Calculated properties

crystal & symmetry & case & theory & remark & result & experiment \\
\hline
Hf3TaS2Te5Se & Pm & -1.5% biaxial strain in the (010) plane & HSE06+D3(BJ) & - & density of electronic states g(E) within roughly 0.4 eV on either side of the Fermi level 0.290 states/eV per atom; strain energy Es 3.363 meV per atom; direction-averaged in-plane stress σip (positive for tension) -1.468 GPa & - \\
tetragonal plutonium hexaboride & P4/mmm & - & SevenNet-l3i5 (machine-learned potential) & - & bulk modulus B0 202 GPa & - \\
Rh4AuMg3 & I41/amd & at 10 GPa & r2SCAN meta-GGA & - & volumetric change -5.667 % & - \\
cubic Al1 Au2 Y1 & Fm-3m & - & LDA (VWN)+SOC & - & computed Eg 0.0 eV & - \\
trigonal In1 O8 Sc1 Se2 & P-3m1 & - & DFT (PBEsol) & - & computed lowest direct bandgap 2.722 eV & - \\
orthorhombic Pb1 Pt2 Sn1 & Fdd2 & - & r2SCAN meta-GGA & - & lowest zone-centre optic mode frequency (negative when imaginary) 44.52 cm^-1 & - \\
monoclinic Hf1 S4 Sn1 & C2/m & -3% (100) biaxial strain & HSE06+D3 & - & a-axis length 13.71 Å; unit cell dimension b 3.513 Å; unit-cell parameter c 6.160 Å; theoretical density 5.287 g/cm³; nearest-neighbor distance averaged over all atoms 2.511 Å; min. Sn–1NN distance 2.513 Å & - \\
orthorhombic Cd2 Mg1 Te4 Zn1 & Pmm2 & - & DFT (PBEsol) & without LO-TO splitting & maximum zone-center phonon frequency (no LO-TO splitting) 251 cm^-1 & - \\
tetragonal Ag4 Sb4 Sr1 & I4/m & - & DFT (PBEsol) & - & ΔEf -0.1 eV per atom & - \\
orthorhombic ordered Ge0.4Si0.6 & Imma & +2% (010) biaxial strain & Tersoff (force field) & - & strain energy Es 9.683 meV per atom; direction-averaged in-plane stress σip (positive for tension) 3.579 GPa & - \\
Zn5SeTe4 & I-4 & on the lattice of Zn5STe4 & DFT (PBEsol) & - & computed lowest direct bandgap 1.317 eV & - \\
anti-CdI2-type Ti2O & P-3m1 & -0.5% uniaxial strain along [0001] & r2SCAN meta-GGA & - & atomic volume 12 Å³ per atom & - \\
monoclinic Fe2 N3 Na1 Pb2 & C2/c & - & PBEsol+DMFT & - & largest screened d-shell local moment in the paramagnetic phase 0.300 μ_B; largest instantaneous d-shell magnetic moment 1.835 μ_B; m*/m_band 1.337 & - \\
rhombohedral B1 In2 N4 Sc1 & R3m & - & r2SCAN meta-GGA & - & electron band mass 0.16 m_e & - \\
Ni3Ag2Al & C2/m & - & PET-OMat-S (machine-learned potential) & doubtful: the cell is unstable against strain in DFT & GH 28.14 GPa; E_VRH 79.22 GPa; polycrystalline Poisson's ratio ν (Hill average) 0.408; aggregate compressional wave velocity VP 4.577 km s⁻¹; polycrystalline transverse sound velocity 1.806 km s⁻¹; θD^el 256.3 K & - \\
tetragonal Cu1 Fe1 Pd2 & I4/mmm & parallel spins & WC & - & atomic volume 13 Å³ per atom & - \\
Be2GeSiAs4 & I-4 & - & PET-OMat-S (machine-learned potential) & - & ΔEf -0.2 eV per atom & - \\
orthorhombic cadmium manganite & Imma & - & HSE03 & - & hole eff. mass (directional harmonic avg.) 1.035 m_e; GH 52.70 GPa; E_VRH 139.9 GPa; maximum site-projected spin moment 4.227 μ_B; polycrystalline Poisson's ratio ν (Hill average) 0.327; aggregate compressional wave velocity VP 5.995 km s⁻¹ & - \\
SrVF6 & R-3m & no spin & DFT (PBEsol) & - & a-axis length 7.132 Å; unit-cell parameter c 6.872 Å; theoretical density 4.156 g/cm³; nearest-neighbor distance averaged over all atoms 1.946 Å & - \\
monoclinic elemental sulfur & C2/m & pressure: 2 GPa & r²SCAN+D3(BJ) & - & longest center-to-vertex distance in the S coordination polyhedron 1.871 Å; volumetric change -9.534 % & - \\
La4BiSbSe2 & P2/m & - & SevenNet-l3i5 (machine-learned potential) & - & GH 23.01 GPa; E_VRH 60.78 GPa; polycrystalline Poisson's ratio ν (Hill average) 0.321; aggregate compressional wave velocity VP 3.597 km s⁻¹; polycrystalline transverse sound velocity 1.847 km s⁻¹; θD^el 193.7 K & - \\
orthorhombic Hf1 Mo2 Si2 Zr1 & Pmn21 & - & PET-MAD-S 1.6 (machine-learned potential) & - & ΔEf -0.8 eV per atom & - \\
monoclinic Ni3 Sn4 & C2/m & - & r2SCAN meta-GGA & - & min. Ni–1NN distance 2.534 Å; longest center-to-vertex distance in the Ni coordination polyhedron 2.746 Å & - \\
cubic Co1 V1 & Pm-3m & uniaxial strain ε = +1.5% along [111] & r²SCAN+SOC & - & density of electronic states g(E) within roughly 0.2 eV on either side of the Fermi level 0.533 states/eV per atom; maximum site-projected spin moment 1.479 μ_B; largest orbital moment magnitude on any atom 0.039 μ_B & - \\
Ru2CuAl6 & C2/c & - & PET-OMat-S (machine-learned potential) & - & atomic volume 17 Å³ per atom & - \\
cubic metallic silver & Im-3m & pressure: 10 GPa & SCC-DFTB (tight binding) & - & atomic volume 18 Å³ per atom & Ag (Fm-3m) at ambient pressure: volume 17.06 Å³/atom (diffraction) \\
triclinic C1 S2 Sc4 Se1 & P-1 & - & r2SCAN meta-GGA & - & density of electronic states g(E) within roughly 0.4 eV on either side of the Fermi level 0.320 states/eV per atom; relative energy E_rel (reference: Cmmm ordering) 30.34 meV per atom & - \\
NiZnC6N6 & Fm-3m & - & r2SCAN meta-GGA & - & atomic volume 19 Å³ per atom & - \\
inverse perovskite Ti3InN & - & uniaxial strain ε = -1.6% along [001] & HSE06 hybrid DFT & - & strain energy Es -5.503 meV per atom; axial stress under uniaxial loading (tensile positive) 3.782 GPa & - \\
monoclinic CH7P7O4 & Pc & pressure: 4.5 GPa & DFT-LDA & - & computed Eg 1.0 eV & - \\
orthorhombic Ir3 Ta1 & Pmmn & - & PET-OMat-S (machine-learned potential) & - & ΔEf -0.6 eV per atom & - \\
monoclinic Ag2 Cd1 S2 Se1 Sn1 Te1 & Cm & - & r2SCAN meta-GGA & - & atomic volume 28 Å³ per atom & - \\